DFT results

At the r²SCAN+D3(BJ) level, Cu1 H12 N2 O6 Sn1 (P-1) (biaxial ε∥ = -1.5%, (100) plane) shows a total magnetic moment per atom of 0.05 Bohr magnetons per atom. At the revTPSS level, Mo1 Nb2 S8 W1 (Pmm2) (under uniaxial strain of +3% in the [100] direction) (remark: doubtful) shows a mean density of states in a window of roughly ±0.4 eV centred on EF of 0.431 states/eV per atom. At the DFT (PBEsol) level, Hg1 Mg3 S2 Se2 (P3m1) shows a cell volume per atom of 25.0 Å3/atom. According to DFT-LDA, Al1 As2 Bi2 Ga1 In2 (Pmm2) has a lowest optical phonon frequency at Γ (imaginary shown as negative) of 30.57 cm^-1. At the DFT (r2SCAN) level, Ge1 O8 Ti1 Zr2 (Cm) (biaxial ε∥ = +2%, (100) plane) shows a strain energy Es of 6.213 meV per atom and an average of the two in-plane principal stresses (tension taken as positive) of 3.934 GPa. At the DFT (PBE) level, Pd1 Se1 (Fm-3m) shows a formation energy from the elements of -0.21 eV per atom. According to DFT (PBEsol), As1 Ba1 F1 Hg1 (P4/nmm) (remark: without LO-TO splitting) has a highest optical phonon frequency at Γ of 238 cm^-1. At the TPSS level, P2 W1 (Pa-3) (remark: doubtful: it includes the strain energy of another functional's geometry) shows a relative energy vs. the C2/m polymorph of 802.4 meV per atom. At the PET-OMat-S (machine-learned potential) level, Ga1 In2 Te4 Tl1 (I222) (-3.6% (100) biaxial strain, out-of-plane dimension fixed) shows a strain energy Es of 12.29 meV per atom and an average of the two in-plane principal stresses (tension taken as positive) of -1.843 GPa. At the SCAN level, C1 Ge1 Si2 (Pm) (at 4.5 GPa) shows a mean density of states in a window of roughly ±0.2 eV centred on EF of 0.059 states/eV per atom. At the DFT (PBEsol) level, Br2 Pb1 (P42/mnm) (biaxial ε∥ = +0.5%, (001) plane) shows an electron effective mass m* of 0.30 m0. According to DFT (PBEsol), Nb1 O5 Ta1 (P2/m) (biaxial ε∥ = -1.2%, (001) plane) (remark: doubtful) has an electron effective mass m* of 0.72 m0. As measured, IrSi (Pnma) has a = 5.546 Å (powder, on the paper's own axes) and a density of 13.1 g/cm³. At the DFT (r2SCAN) level, orthorhombic IrSi shows an a of 5.551 Å, a length of lattice vector b of 3.250 Å, a c lattice constant of 6.285 Å, a ρ of 12.90 g/cm^3 and a ⟨dNN⟩ of 2.409 Å. According to DFT (r2SCAN), In3PAs2 (Pmm2) (-2% biaxial strain in the (001) plane) has an a of 4.188 Å, a length of lattice vector b of 12.57 Å, a c lattice constant of 6.161 Å, a ρ of 5.380 g/cm^3, a ⟨dNN⟩ of 2.582 Å and a shortest P–X distance (X in the first shell) of 2.554 Å. At the DFT (PBEsol) level, CaCdPt5Zn5 (P3m1) shows a formation energy from the elements of -0.39 eV per atom. Experimentally, Cu2O (Pn-3m) has a volume of 12.97 Å³/atom (diffraction). According to DFT (PBEsol), Cu2O (Pn-3m) has a cell volume per atom of 12.8 Å3/atom. According to PET-OMat-S (machine-learned potential), C2 Ge1 Si2 Sn1 (P3m1) (+2.25% (0001) biaxial strain, out-of-plane dimension fixed) has a strain energy Es of 11.84 meV per atom and an average of the two in-plane principal stresses (tension taken as positive) of 5.099 GPa. In experiments on Ni3Fe (Pm-3m), the saturation moment per atom is 1.22 μB (single crystal, 300 K, atomically ordered, volume magnetization). At the BLYP level, L12 Ni3Fe (Pm-3m) shows a total magnetic moment per atom of 1.16 Bohr magnetons per atom. According to DFT (PBEsol), MnFeNi6 (Fm-3m) (-0.75% biaxial strain in the (001) plane) has a cell volume per atom of 10.7 Å3/atom. According to SevenNet-l3i5 (machine-learned potential), Hf2 O8 Sn1 Zr1 (P-4m2) has a formation energy from the elements of -2.94 eV per atom. According to DFT (PBEsol), Ge1 Pt1 (F-43m) has a mean density of states in a window of roughly ±0.2 eV centred on EF of 0.424 states/eV per atom, a mean Fermi velocity ⟨vF⟩ of 9.429 10⁵ m/s, a C11 of 114.1 GPa, a C12 of 115.6 GPa and a C44 of -4.09 GPa. At the r²SCAN+SOC level, double perovskite LiSr2ReO6 (Fm-3m) (under uniaxial strain of +2% in the [111] direction) shows a cell volume per atom of 12.2 Å3/atom. According to PW91, Ag6 Sn1 Zn1 (Pmm2) (at 2.5 GPa) has a mean density of states in a window of roughly ±0.2 eV centred on EF of 0.329 states/eV per atom. Measurements on unstrained PbTiO3 (I4/m) find a volume of 14.65 Å³/atom (293 K, diffraction). According to DFT (r2SCAN), pre-perovskite PbTiO3 (I4/m) (+1.2% biaxial strain in the (001) plane) has a cell volume per atom of 15.0 Å3/atom.